crystal; symmetry; system; method; remark; result; expt.
monoclinic Cd3SbBrCl2; No. 6; -; MACE-MPA-0 (machine-learned potential); -; "shear sound speed (polycrystalline) 1.081 km s⁻¹; θ_D from elastic constants 109.1 K"; -
orthorhombic Tl2H2I3Br; No. 42; (001) plane strained biaxially by -1%; HISS; -; calculated band gap 2.9 eV; -
trigonal Ga2AlAs3; No. 156; -; r²SCAN; without LO-TO splitting; top zone-centre optical mode 383 cm⁻¹; -
trigonal Na2LiRhH6; No. 164; (0001) plane strained biaxially by +1.6%; HSE06; -; atomic volume 12 Å^3/atom; -
tetragonal SrCuCl4; No. 140; -; HSE06; not the ground state; "arithmetic mean of the Voigt and Reuss shear moduli 12.68 GPa; Young's modulus (Voigt–Reuss–Hill average) 34.01 GPa; single-crystal elastic constant C11 51.20 GPa; single-crystal elastic constant C12 26.02 GPa; single-crystal elastic constant C13 24.42 GPa; single-crystal elastic constant C33 71.98 GPa"; -
orthorhombic ordered Mg0.2Cd0.8Se0.2Te0.8; No. 44; -; HSE06; -; calculated band gap 1.7 eV; -
trigonal Sr3Ti2PbO9; No. 164; -; r²SCAN; -; "density 6.088 g/cc; average nearest-neighbor distance 2.123 Å; lattice parameter along the a axis 5.659 Å; unit cell dimension c 6.982 Å; ⟨d⟩ from the Pb site to its 6 NNs 2.112 Å"; -
rutile VO2; No. 136; at p = 5 GPa; SevenNet-l3i5 (machine-learned potential); -; atomic volume 10 Å^3/atom; VO2 (P42/mnm) at ambient pressure: volume = 9.77 Å³/atom (diffraction)
tetragonal CsAgPo; No. 129; (001) plane strained biaxially by +2%; PBEsol+D3(BJ)-ATM+SOC; without LO-TO splitting; top zone-centre optical mode 100 cm⁻¹; -
tetragonal WNi; No. 123; lattice fixed to that of WIr; PBEsol+SOC; -; "electronic density of states near the Fermi level (within about 0.2 eV) 1.078 states/eV per atom; maximum atom-resolved spin moment 0.000 μ_B"; -
orthorhombic Nb5Pd; No. 65; -; LDA+SOC; -; electronic density of states near the Fermi level (within about 0.2 eV) 0.882 states/eV per atom; -
monoclinic SiC; No. 12; -; OFR2; -; calculated band gap 0.4 eV; SiC (hexagonal, P63mc): band gap = 3.26 eV